orthorhombic scandium oxide fluoride (ScOF) (Pmmn)
functional: HSE06+D3
volume per atom: 12.0 Å³/atom
measured: ScOF (P21/c): volume = 11.46 Å³/atom (diffraction)

hexagonal cadmium(II) telluride, +4.5% shear, axes [0001] and [11$\bar{2}$0]
functional: DFT-HSE06
calculated energy band gap: 1.47 eV
measured: CdTe (P63mc): band gap = 1.47 eV (film, UV-Vis absorption)

tetragonal Zn$_{3}$FeS$_{4}$ (I$\bar{4}$2m)
functional: DFT-PBEsol
softest optical mode frequency at q = 0 (negative if unstable): 90.91 cm^-1

Cu4In2Al2S6TeSe (P1), at 1.5 GPa
functional: DFT-HSE06
lattice constant a: 6.710 Å
unit cell dimension b: 6.771 Å
length of lattice vector c: 7.806 Å
crystallographic density D$_{x}$: 4.638 g cm⁻³
avg. NN distance r$_{NN}$: 2.327 Å
shortest S–neighbor distance in the first coordination shell: 2.255 Å

tetragonal Ti$_{2}$Zr$_{2}$O (P4/mmm)
functional: PBEsol+DMFT
largest lasting magnetic moment of any d shell in the paramagnetic regime: 0.297 Bohr magnetons
largest equal-time local magnetic moment of any d shell: 1.674 Bohr magnetons
quasiparticle mass renormalisation: 1.210

Hf2MoTiO8 (C222)
functional: PET-OMat-S (machine-learned potential)
volume per atom: 13.4 Å³/atom

tetragonal SrCu$_{4}$P$_{3}$ (P4/mmm)
functional: LDA (VWN)
N(E) within ~0.2 eV of E$_{F}$: 0.285 states/eV per atom

hexagonal CsY$_{2}$TlTe$_{4}$ (P$\bar{6}$m2)
functional: SG4
remark: without LO-TO splitting
ω$_{max}$(Γ): 191 cm^-1

rhombohedral Al$_{6}$Si$_{5}$ (R$\bar{3}$c)
functional: DFT-r2SCAN
volume per atom: 19.2 Å³/atom

Pb3ZnS2Se2 (P3m1)
functional: MACE-MPA-0 (machine-learned potential)
ΔE$_{f}$: -0.44 eV atom⁻¹

monoclinic Li$_{2}$AgAsSeS$_{3}$ (Cm)
functional: PBEsol+D3(BJ)
onset energy of strong light absorption (abs. coeff. 10/μm): 1.645 eV
reflectance R at λ = 589 nm: 25.35 %
n at 589 nm: 2.395
k (589 nm): 1.144
n at 193 nm: 2.397
k (193 nm): 1.840

GdTe2 (P4/nmm), -1% uniaxial strain along [001]
functional: DFT-HSE06
net magnetization: 2.32 Bohr magnetons per atom

Co3Pt (I4/mmm)
functional: MACE-MPA-0 (machine-learned potential)
second-order elastic constant C$_{44}$: 138.8 GPa
Poisson's ratio from the Hill-averaged bulk and shear moduli: 0.280
v$_{L}$ (polycrystal): 5.450 km/s
polycrystalline shear wave velocity: 3.015 km/s
elastic-constant Debye temperature T$_{D}$: 433.6 K

cubic TaCo$_{2}$ (Fd$\bar{3}$m), biaxially strained by -0.75% in the (001) plane
functional: HISS
net magnetization: 0.93 Bohr magnetons per atom

C12H16Cl2AuN4O2 (P-1), biaxial ε∥ = -0.8%, (001) plane
functional: GAM
remark: doubtful: the average over energy may be far from the value at the Fermi level itself, and can even change the other way
N(E) within ~0.4 eV of E$_{F}$: 0.074 states/eV per atom

GdAgS2 (I41md)
functional: BEEF-vdW
remark: doubtful: it includes the strain energy of another functional's geometry
ΔE$_{f}$: -1.37 eV atom⁻¹

tetragonal MnFe$_{2}$Co (I4/mmm)
functional: MEAM (force field)
K$_{0}$: 183 GPa

In2CaGe (Fm-3m)
functional: OFR2
volume per atom: 24.7 Å³/atom

CsCl-type uranium monoarsenide
functional: DFT-PBEsol
net magnetization: 1.32 Bohr magnetons per atom

As2S3 (P-1), +1.5% uniaxial strain along [010], other dimensions held
functional: HSE06+D3
calculated smallest direct gap: 3.087 eV
strain energy: 0.463 meV atom⁻¹
axial stress under uniaxial loading (tensile positive): 0.369 GPa
measured: unstrained As2S3 (phase not stated): smallest direct gap = 2.9 eV (single crystal, 10 K, strong direct-transition edge, optical absorption)

rhombohedral ordered Sn$_{0.6}$Si$_{0.4}$ (R3m), ε_[11$\bar{2}$0] = -0.8%, uniaxial
functional: DFT-r2SCAN
volume per atom: 28.6 Å³/atom

monoclinic HfSi$_{4}$C$_{4}$Sn (Cm), biaxially strained by +1.5% in the (001) plane
functional: DFT-r2SCAN
volume per atom: 14.2 Å³/atom

hexagonal Ti$_{2}$PtAl$_{3}$ (P6$_{3}$/mmc), under biaxial strain of +3% in the (0001) plane, other dimensions fixed
functional: DFT-r2SCAN
calculated energy band gap: 0.00 eV

HfS2Se2V (P-3m1), lattice parameters set to HfTaS2Se2 values
functional: r2SCAN+rVV10
net magnetization: 0.17 Bohr magnetons per atom